GGA-PBEsol predicts that a substitutional As impurity at the Te site (4-fold site) in scandium(III) telluride [P$\bar{1}$] (1-in-18 replacement) has a cell parameter a of 4.033 Å, a b of 7.095 Å, a lattice constant c of 10.16 Å, an average distance from the dopant site to its 4 nearest neighbors of 2.665 Å and a relative change in volume per atom of -1.271 %.
GGA-PBEsol gives Zr$_{5}$Fe$_{4}$Rh [P4/mmm] a cell parameter a of 3.149 Å, a lattice constant c of 15.85 Å, a D$_{calc}$ of 8.270 g/cc, an avg. NN distance r$_{NN}$ of 2.716 Å and a minimum interatomic distance of 2.693 Å.
r2SCAN meta-GGA gives GeSi$_{7}$C$_{7}$Sn [Cm] a cell parameter a of 10.79 Å, a b of 3.190 Å and a lattice constant c of 11.33 Å.
r2SCAN meta-GGA predicts that a substitutional Ni impurity at the Pd site in LaPdAl$_{11}$ [C2/m] (1-in-4 replacement) has a cell parameter a of 5.207 Å, a b of 12.75 Å, a lattice constant c of 7.183 Å, an average distance from the dopant site to its 10 nearest neighbors of 2.638 Å and a relative change in volume per atom of -0.637 %.
r2SCAN meta-GGA gives Si substituting for Ge (site 1 of 3) in La2Pt3HfGe4 [C222] (1 in 12) a cell parameter a of 6.097 Å, a b of 6.102 Å, a lattice constant c of 10.83 Å, an average distance from the dopant site to its 4 nearest neighbors of 2.438 Å and a relative change in volume per atom of -0.464 %.
r2SCAN meta-GGA gives a substitutional Al impurity at the Ge site (4-fold site) in Sr$_{2}$MgRh$_{4}$Ge$_{3}$ [C222] (1-in-9 replacement) a cell parameter a of 6.003 Å, a b of 6.001 Å, a lattice constant c of 10.53 Å, an average distance from the dopant site to its 4 nearest neighbors of 2.595 Å and a relative change in volume per atom of 0.203 %.
r2SCAN meta-GGA predicts that LaZn$_{2}$Al$_{2}$ [I4/mmm] has a cell parameter a of 4.246 Å and a lattice constant c of 10.96 Å. Measurements on it find a = 4.292, c = 11.015 Å (diffraction).
r2SCAN meta-GGA predicts that V$_{5}$RuSi$_{2}$ [P$\bar{4}$m2] has a cell parameter a of 4.644 Å and a lattice constant c of 4.707 Å.
r2SCAN meta-GGA predicts that ScCu$_{6}$O$_{8}$ [Fm$\bar{3}$m] has a cell parameter a of 9.079 Å.
r2SCAN meta-GGA gives P substituting for N (site 1 of 3) in Al5BN3As3 [P3m1] (1 in 12) a cell parameter a of 3.459 Å, a lattice constant c of 17.46 Å, an average distance from the dopant site to its 4 nearest neighbors of 2.308 Å and a relative change in volume per atom of 2.949 %.
HSE06 hybrid DFT gives ordered Cd$_{0.4}$Hg$_{0.2}$Zn$_{0.4}$Se [R3m] a cell parameter a of 4.215 Å, a lattice constant c of 52.05 Å, a D$_{calc}$ of 5.916 g/cc, an avg. NN distance r$_{NN}$ of 2.558 Å and a minimum interatomic distance of 2.461 Å.
HSE06 hybrid DFT predicts that a substitutional P impurity at the N site in baddeleyite-type TaNO (dopant: P, 4.17%) has a cell parameter a of 4.990 Å, a b of 5.053 Å, a lattice constant c of 5.208 Å, an average distance from the dopant site to its 4 nearest neighbors of 2.361 Å and a relative change in volume per atom of 1.763 %.